compound & space group & system & functional & volume [Å³/atom] & observed \\
\hline
LiCd2GaSe4 & I-4 & - & revM06 & 26 & - \\
NbMo$_{2}$Se$_{2}$Te$_{4}$ & P3m1 & - & LDA & 23 & - \\
Cu$_{4}$MgSn & C2/m & - & GGA-PBEsol & 14 & - \\
Pd$_{3}$Ni$_{5}$ & Cmmm & - & GGA-PBEsol & 12 & - \\
W$_{5}$Ge$_{3}$ & I4/mcm & (001) in-plane biaxial strain of -1% & MACE-MPA-0 (machine-learned potential) & 15 & - \\
MgPb2 & Pnma & - & GGA-PBEsol & 27 & - \\
WMo$_{5}$N$_{3}$ & P3m1 & (0001) in-plane biaxial strain of +2% & PET-MAD-S 1.6 (machine-learned potential) & 12 & - \\
rock-salt CdS & Fm-3m & at 7.5 GPa & GGA-PBEsol & 18 & CdS (F-43m) at ambient pressure: volume = 24.81 Å³/atom (diffraction) \\
C$_{3}$H$_{20}$N$_{4}$S$_{10}$ & Fmm2 & 1 GPa & rVV10 & 13 & - \\
Sc$_{3}$IrCuNiAl$_{3}$ & P$\bar{6}$2m & - & SOGGA & 16 & - \\
ordered In$_{0.25}$Ga$_{0.75}$S & R3m & - & rev-vdW-DF2 & 23 & - \\
ordered Ga$_{0.5}$Al$_{0.5}$P$_{0.5}$As$_{0.5}$ & Pmm2 & - & LDA & 21 & - \\
Zr4Co4AlSn & C2/m & - & GGA-PBEsol & 16 & - \\
Ba$_{3}$Sc$_{2}$Bi$_{4}$ & C2/m & (100) in-plane biaxial strain of +1.5% & GGA-PBEsol & 38 & - \\
UV$_{2}$ & Fd$\bar{3}$m & - & HISS & 16 & - \\
Al$_{7}$PSb$_{6}$ & I$\bar{4}$m2 & under uniaxial strain of +0.5% in the [100] direction & GGA-PBEsol & 28 & - \\
B$_{2}$PAs & Cm & - & PET-OMat-S (machine-learned potential) & 13 & - \\
Ge$_{3}$S$_{4}$Te$_{2}$ & C2/m & - & rVV10 & 25 & - \\
ordered Mg$_{0.4}$Cd$_{0.4}$Zn$_{0.2}$S & P1 & 60% unlike-species pairs, P1 ordering & HSE & 23 & - \\
SrTiH$_{4}$ & R$\bar{3}$m & - & optB88-vdW & 11 & - \\
Zn$_{2}$InSb$_{2}$ & I4/mmm & - & GGA-PBEsol & 24 & - \\
Ag$_{4}$CuNiSn$_{2}$ & Pm & - & r²SCAN & 17 & - \\
niobium pentoxide & P$\bar{1}$ & 16 GPa & HSE06+D3 & 10 & Nb2O5 (C2/c) at ambient pressure: volume = 11.91 Å³/atom (diffraction) \\
strontium orthosilicate & I4/mmm & - & GGA-PBEsol & 12 & - \\